{"compound": "bismuth(V) fluoride (BiF5)", "space_group": "#140", "method": "r2SCAN+D4", "cell volume per atom [Å3/atom]": 11, "experiment": "BiF5 (I4/m): volume 15.26 Å³/atom (diffraction)"}
{"compound": "Ti2Fe2GeAs", "space_group": "#26", "method": "DFT-r2SCAN", "cell volume per atom [Å3/atom]": 14}
{"compound": "Rb2MnF5", "space_group": "#123", "method": "DFT-HSE06", "cell volume per atom [Å3/atom]": 20}
{"compound": "SrAg2Sn2", "space_group": "#139", "method": "DFT-r2SCAN", "cell volume per atom [Å3/atom]": 26, "experiment": "volume 25.58 Å³/atom (diffraction)"}
{"compound": "BaHgSn", "space_group": "#194", "method": "r2SCAN+rVV10", "cell volume per atom [Å3/atom]": 33, "experiment": "volume 33.17 Å³/atom (diffraction)"}
{"compound": "BaCoAl8", "space_group": "#225", "method": "DFT-PBE", "cell volume per atom [Å3/atom]": 20}
{"compound": "TiMnSb2", "space_group": "#164", "method": "DFT-PBE", "cell volume per atom [Å3/atom]": 21}
{"compound": "CrSbO3", "space_group": "#148", "method": "r2SCAN+U", "cell volume per atom [Å3/atom]": 15}
{"compound": "ScGaO3", "space_group": "#148", "method": "vdW-DF-cx", "cell volume per atom [Å3/atom]": 11}
{"compound": "CdGaAlS4", "space_group": "#82", "method": "r2SCANh", "cell volume per atom [Å3/atom]": 23}
{"compound": "LiSb(BO3)2", "space_group": "#148", "method": "DFT-PBEsol", "cell volume per atom [Å3/atom]": 10}
{"compound": "Ni2OF3", "space_group": "#38", "method": "DFT-HSE06", "cell volume per atom [Å3/atom]": 11}
{"compound": "Ba3Lu2Hf3O12", "space_group": "#146", "method": "DFT-HSE06", "cell volume per atom [Å3/atom]": 14}
{"compound": "Ta3Os2C3", "space_group": "#139", "system": "nonmagnetic calculation", "method": "DFT-r2SCAN", "cell volume per atom [Å3/atom]": 12}
{"compound": "ThPt2", "space_group": "#74", "system": "nonmagnetic calculation", "method": "DFT-PBE", "cell volume per atom [Å3/atom]": 22}
{"compound": "Li2FeO3", "space_group": "#70", "method": "DFT-HSE06", "cell volume per atom [Å3/atom]": 9}
{"compound": "LiZrP", "space_group": "Pnma", "method": "DFT-r2SCAN", "cell volume per atom [Å3/atom]": 16}
{"compound": "Sr4OsO6Cl", "space_group": "#123", "method": "r2SCAN+rVV10", "cell volume per atom [Å3/atom]": 18}
{"compound": "Ge2RuI6", "space_group": "#148", "method": "r2SCAN+rVV10", "cell volume per atom [Å3/atom]": 33}
{"compound": "stannous selenide (SnSe)", "space_group": "#164", "method": "vdW-DF-cx", "cell volume per atom [Å3/atom]": 29, "experiment": "SnSe (Fm-3m): volume 27.27 Å³/atom (diffraction)"}
{"compound": "NaVO3", "space_group": "R-3c", "method": "DFT-r2SCAN", "cell volume per atom [Å3/atom]": 10, "experiment": "NaVO3 (Cc): volume 13.74 Å³/atom (diffraction)"}
{"compound": "Ni2PtO4", "space_group": "#65", "method": "DFT-r2SCAN", "cell volume per atom [Å3/atom]": 11}
{"compound": "Al2(BO3)F3", "space_group": "#155", "method": "DFT-r2SCAN", "cell volume per atom [Å3/atom]": 9}
{"compound": "FeGa3S6", "space_group": "#1", "method": "DFT-r2SCAN", "cell volume per atom [Å3/atom]": 22}